DFT results

crystal & space group & method & θD [K] & measured \\
\hline
V2CAs & P63/mmc & PBE0 & 687 & Debye temperature 444 K (211 MAX phase, calorimetric) \\
NaTl-type InLi & - & HSE06+D3 & 276 & - \\
berthierite (FeSb2S4) & - & B3LYP & 178 & Debye temperature 247 K (orthorhombic berthierite, ceramic, calorimetric, heat capacity below 6 K) \\
Ca2CuO3 & Immm & HSE06 hybrid DFT & 574 & Debye temperature 513 K (polycrystal, calorimetric, heat capacity fit) \\
orpiment (As2S3) & P21/c & r2SCANh & 181 & As2S3 (amorphous): Debye temperature 450 K (calorimetric, glass, from Cp-T curves up to Tg, ±50 K, heat capacity curves) \\
AlV2C MAX phase & - & PBE0 & 786 & Debye temperature 681 K (211 MAX phase, calorimetric) \\
alpha-CsCl & - & HSE06 hybrid DFT & 148 & Debye temperature 168 K (CsCl structure, 0 K, from elastic constants, low-temperature limit) \\
MgCaSi & Pnma & r2SCANh & 516 & - \\
NiLuC2 & Amm2 & HSEsol & 523 & NiLuC2 (monoclinic CDW superstructure, Cm): Debye temperature 500 K (single crystal, calorimetric, low temperature specific heat) \\
diamond-cubic Ge & Fd-3m & HSE06+D3 & 384 & Debye temperature 366 K (cubic, 300 K) \\
L12 Rh3Ti & - & r2SCANh & 522 & Debye temperature 526 K (calorimetric) \\
Ni12Yb2P7 & P-6 & HSEsol & 418 & - \\
bcc Cr & - & HSE06 hybrid DFT & 547 & Debye temperature 630 K (bcc) \\
zinc-blende InSb & F-43m & B3LYP & 204 & Debye temperature 200 K (zincblende, from elastic constants) \\
body-centered cubic K & - & HSE06+D3 & 108 & Debye temperature 91 K (calorimetric, limit T to 0 K) \\
half-Heusler BiPtLu & - & HSEsol & 229 & Debye temperature 190 K (cubic half-Heusler, calorimetric, specific heat) \\
rutile-type MnF2 & - & HSE06 hybrid DFT & 397 & Debye temperature 397.6 K (rutile, 298 K, from elastic constants, from Hill average sound velocities at room temperature, resonance) \\
rock-salt CaO & Fm-3m & HSEsol & 687 & Debye temperature 673 K (rock salt, single crystal, 298 K, from elastic constants, Hill average from single-crystal constants) \\
Fe5Y3O12 garnet & - & r2SCANh & 570 & Debye temperature 472 K (garnet, powder, Fe at tetrahedral 24d site, from recoil-free fraction, Mössbauer absorption area) \\
InPd & Pm-3m & HSE06 hybrid DFT & 245 & - \\
Er3Al5O12 & Ia-3d & B3LYP & 633 & Debye temperature 630 K \\
rhombohedral S & R-3 & r2SCAN0 & 165 & S (Fddd): Debye temperature 174 K (calorimetric, from T-cubed law below 20 K) \\
cubic GaSb & - & r2SCAN0 & 286 & Debye temperature 274 K (zincblende, 200 K, calorimetric) \\
skutterudite IrSb3 & - & r2SCAN0 & 329 & Debye temperature 303 K (skutterudite) \\